DFT results

| Formula | Symmetry | Case | Method | Remark | Result | measured |
|---|---|---|---|---|---|---|
| CdHg$_2$Zn$_2$S$_5$ | R3m, no. 160 | external pressure of 2 GPa | DFT-PBEsol | - | conduction-band effective mass 0.06 m0 | - |
| Cu$_4$Cd$_2$SiGeS$_8$ | Amm2, no. 38 | - | SevenNet-l3i5 (machine-learned potential) | - | wavenumber of the lowest-lying optical phonon at the Brillouin zone centre (negative if imaginary) 49.80 cm⁻¹ | - |
| C15 HfNi$_2$ | Fd$\bar{3}$m, no. 227 | - | DFT-r2SCAN | - | mean atomic volume 13.4 Å³ per atom | volume 13.72 Å³/atom (diffraction) |
| Pu$_2$InGe | P4/mmm, no. 123 | - | PET-OMat-S (machine-learned potential) | not the ground state | formation energy -0.38 eV/atom | - |
| Fe$_2$RhMn$_3$Ni$_2$ | R3m, no. 160 | - | DFT-PBEsol | doubtful | ρ 9.493 g/cm3; average distance from each atom to its closest neighbor 2.434 Å; a-axis length 2.492 Å; lattice constant c 48.47 Å; ⟨d$_{NN}$⟩ (Rh site, 12-fold coordination) 2.536 Å | - |
| Au$_4$Si | I4/m, no. 87 | - | BEEF-vdW | - | formation energy 0.14 eV/atom | - |
| Sn$_5$CdTe$_6$ | C2/m, no. 12 | +3% strain along the [010] axis, no transverse cell relaxation | SG4 | - | strain energy E$_s$ 6.396 meV atom⁻¹; applied uniaxial stress (σ > 0 for tension) 2.258 GPa | - |
| Pb$_3$Hg$_3$S$_2$Te$_4$ | P4mm, no. 99 | - | vdW-DF2 | doubtful: it includes the strain energy of another functional's geometry | formation energy -0.11 eV/atom | - |
| Zn$_4$MnSe$_4$Te | I$\bar{4}$, no. 82 | at the lattice parameters of Cd$_4$MnSe$_4$Te | r2SCAN+rVV10 | - | largest single-site spin moment (m$_{max}$) 4.610 μB | - |
| TiNb5B3 | R3 | - | DFT-HSE06 | doubtful: it includes the strain energy of another functional's geometry | formation energy -0.38 eV/atom | - |
| FeWO$_4$ | P$\bar{1}$, no. 2 | at the lattice parameters of CuWO$_4$ | optPBE-vdW | - | density of states N(E) averaged over approximately E$_F$ ± 0.4 eV 0.475 states/eV per atom; spin polarization P close to the Fermi level -99.53 %; largest single-site spin moment (m$_{max}$) 3.545 μB | FeWO4 (P2/c): ordered moment 4.75 μB (for Fe, at 30 K, by neutron diffraction, on a powder) |
| La$_2$Te$_2$S | R$\bar{3}$m, no. 166 | +3% equibiaxial strain in (0001) | HSE06+D3 | - | computed bandgap energy 1.89 eV | - |
| Zr$_3$Bi$_2$Ga | Cmcm, no. 63 | - | DFT (LDA) | - | density of states N(E) averaged over approximately E$_F$ ± 0.4 eV 0.860 states/eV per atom | - |
| Co$_2$NiGa | P4/mmm, no. 123 | +−+− spin arrangement | DFT-PBEsol | - | average distance from each atom to its closest neighbor 2.451 Å | - |
| Ru2PtAl3 | P4/mmm | - | DFT-HSE06 | - | mean atomic volume 13.4 Å³ per atom | - |
| WSnSeS$_3$ | - | nanosheet, at the lattice parameters of WReSeS$_3$ | DFT-HSE06 | - | computed bandgap energy 0.00 eV | - |